First-principles data

Cu1 H2 Na1 S2 (Pccm), -0.5% biaxial strain in the (010) plane by PBE => volume 17.0 Å³ per atom
yttrium monotelluride (P-6m2), +1.5% biaxial strain in the (0001) plane by SCAN => volume 30.1 Å³ per atom [observed: unstrained YTe (Fm-3m): volume 28.57 Å³/atom (diffraction)]
S1 Se8 Te1 Zn10 (Cm), -2% biaxial strain in the (001) plane by PBE+D3(BJ) => volume 22.3 Å³ per atom
cubic cesium lead trifluoride by LDA => volume 21.0 Å³ per atom [observed: volume 21.77 Å³/atom (diffraction)]